Formula & Space group & Theory & Remark & ΔH$_f$ [eV/atom] & measured \\
\hline
rhombohedral V$_2$Mn$_3$CoGa$_2$ intermetallic & R3m & DFT (PBEsol) & - & -0.3 & - \\
rhombohedral Pd$_4$SiGe$_3$ & R3 & DFT (PBE) & - & -0.4 & - \\
monoclinic RuCo$_2$Cu intermetallic & C2/m & DFT (PBEsol) & not the ground state & 0.2 & - \\
Au4PbGeP4 & Amm2 & PET-OMat-S (machine-learned potential) & - & -0.1 & - \\
tetragonal yttrium tantalum oxide (YTaO$_4$) & P$\bar{4}$m2 & DFT (PBE) & - & -3.1 & YTaO4 (M' monoclinic, P2/c): formation enthalpy -2067 kJ/mol (powder, 298 K, oxide melt solution calorimetry with literature oxide enthalpies) \\
tetragonal cadmium silicide (Cd$_7$Si) & P4/mmm & DFT (r2SCAN) & - & 0.2 & - \\
α-Pb$_3$V$_2$O$_8$ & C2 & BLYP & doubtful: it includes the strain energy of another functional's geometry & -2.0 & Pb3V2O8 (P21/c): formation enthalpy -2374 kJ/mol, or -1.893 eV/atom (298 K) \\
orthorhombic PbSi$_3$Ge$_4$ & Pmm2 & DFT (r2SCAN) & - & 0.1 & - \\
monoclinic SiO$_2$ & C2 & DFT (r2SCAN) & doubtful: it includes the strain energy of another functional's geometry & -2.9 & SiO2 (α): formation enthalpy -910.7 kJ/mol, or -3.146 eV/atom (single crystal, 298.15 K, calorimetry) \\
α-SnSe & - & rev-vdW-DF2 & - & -0.5 & formation enthalpy -94.1 kJ/mol, or -0.488 eV/atom (298 K) \\
trigonal In$_2$B$_4$NSb$_5$ & P3m1 & PET-OMAD-S (machine-learned potential) & - & 0.5 & - \\
orthorhombic potassium tantalum niobium oxide (K$_2$TaNbO$_6$) & Amm2 & DFT (PBEsol) & - & -2.7 & - \\